First-principles data

orthorhombic SnNi2Lu6 in Immm, (101) face, nonmagnetic calculation | r²SCAN | work function φ 3.71 eV
tetragonal AlGaCdS4 in I-4 | AFQMC on cohesion (against r2SCAN+rVV10) | AFQMC correction to the cohesive energy -0.06 eV atom⁻¹
trigonal Mg2SrP2 in P-3m1 | AFQMC on cohesion (with the RPA's size correction) | auxiliary-field QMC cohesive energy E_coh 3.511 eV atom⁻¹ | relative correlation contribution to the cohesive energy 38 %
TlSe-type InGaTe2 in I4/mcm | r²SCAN | magnetization M 0.00 μB/atom
hexagonal Rh5Y in P6/mmm, compare: mixture | RPBE | volume calculated with the RPBE functional 17.36 Å^3/atom | ΔE_f (RPBE) -0.302 eV atom⁻¹ [experimental value: volume 16.38 Å³/atom (diffraction)]
Cd4ZnSe5 in Cmc21, (110) surface | r2SCAN+rVV10 | surface energy 0.45 J/m2
cubic PtFe2 in Fd-3m, (100) face | r²SCAN | work function φ 4.17 eV
orthorhombic Al6Rh5Fe in Immm | r²SCAN | formation energy per atom -1.01 eV atom⁻¹
Sr5FeMo4O15 in C2/m | r²SCAN | shear elastic modulus 91 GPa | modulus of elasticity 235 GPa
monoclinic Al2O3 in Cc | HSE06 | calculated smallest direct band-gap energy E_g,dir 5.77 eV [experimental value: Al2O3 (sapphire, R-3c): band gap 8.86 eV (perpendicular orientation)]
FeCo in R-3m, (01-15) surface | r²SCAN | surface energy 2.48 J/m2
triclinic SrLiP3O9 in P-1 | HSE06 | calculated smallest direct band-gap energy E_g,dir 7.74 eV
orthorhombic Ti2LuNaO6 in Pmn21, (010) face | r²SCAN | surface energy 1.04 J/m2
hexagonal InBiO2 in P63/mmc, (21-30) face | r2SCAN+rVV10 | work function φ 3.82 eV
monoclinic Ti2CoS4 in C2/m, double counting: following, bands: r2scan, kelvin: 600 | r2SCAN+DMFT at 600 K, paramagnetic | band gap of the paramagnetic state from DMFT 0.0 eV | max. long-lived local moment m_z (DMFT, PM phase) 1.45 μB | maximum DMFT instantaneous local moment √⟨m_z²⟩ 1.727 μB
tetragonal RhTi5Sb2 in I4/mcm, (100) face | r²SCAN | surface energy 1.31 J/m2
FeO in P-1 | r²SCAN | shear elastic modulus 69 GPa | modulus of elasticity 184 GPa [experimental value: FeO (cubic, Fm-3m): shear modulus 46.8 GPa (single crystal, isotropic average, zero-pressure intercept of linear fit below 4.7 GPa, GHz ultrasonic interferometry)]
stishovite (SiO2) in P42/mnm | r²SCAN | theoretical density 4.27 g cm⁻³ | energy relative to competing phases 143 meV per atom | cohesive energy of the solid 6.33 eV atom⁻¹ [experimental value: density 4.29 g/cm³ (stishovite, from X-ray cell), cohesive energy 1809.7 kJ/mol (stishovite, 298 K, enthalpy of atomisation from thermochemical data)]
trigonal Al3Mn4Ti2 in P-3m1, (01-11) face | r²SCAN | surface energy 1.84 J/m2
HfTiRu2 in P4/mmm, (212) surface | r²SCAN | surface energy 2.77 J/m2
triclinic ZrCaGeO5 in P-1 | r²SCAN | volume 13.3 Å^3/atom
monoclinic V3TiO9 in Cc | r2SCAN+U | calculated smallest direct band-gap energy E_g,dir 0.54 eV
tetragonal GaZr2 in I4/mcm, (332) face | r²SCAN | surface energy 1.88 J/m2
orthorhombic V3HfO9 in Ama2 | r2SCAN+U | formation energy per atom -2.66 eV atom⁻¹
monoclinic CoFeGe2 in P21, double counting: fixed, bands: pbesol, kelvin: 600 | PBEsol+DMFT at 600 K with a fixed double counting, paramagnetic | band gap of the paramagnetic state from DMFT 0.0 eV | DMFT mass enhancement 1.92 | linear specific-heat coefficient γ (DMFT, per f.u.) 28.0 mJ/(mol K²) | max. long-lived local moment m_z (DMFT, PM phase) 0.77 μB | maximum DMFT instantaneous local moment √⟨m_z²⟩ 1.83 μB
MAB phase AlMn2B2 | r2SCAN+DMFT at 600 K with a fixed double counting, paramagnetic | band gap of the paramagnetic state from DMFT 0.0 eV [experimental value: band gap 0 eV (metallic, no gap)]
monoclinic GaBiO4 in P2/c, (001) face | r²SCAN | surface energy 1.13 J/m2
cubic perovskite CaCsBr3 in Pm-3m | HSE06 | calculated energy gap 5.72 eV
monoclinic Co4Fe5Ge in C2/m, (100) face | r²SCAN | surface energy 2.28 J/m2
cubic SnSr2 in Fm-3m | HSE06 | calculated energy gap 0.91 eV
triclinic V12La11O36 in P1 | a test of r2SCAN+U's magnetic order (no splitting calculated) (remark: not an altermagnet) | mean altermagnetic spin-splitting energy calculated with the HSE06 hybrid functional 0.000 eV
Ta6Co16Si7 in Fm-3m | r2SCAN+DMFT at 600 K with a fixed double counting, paramagnetic | band gap of the paramagnetic state from DMFT 0.0 eV | DMFT mass enhancement 1.32 | linear specific-heat coefficient γ (DMFT, per f.u.) 72.9 mJ/(mol K²) | DMFT instantaneous local magnetic moment 1.369 μB | long-time local moment from DMFT 0.18 μB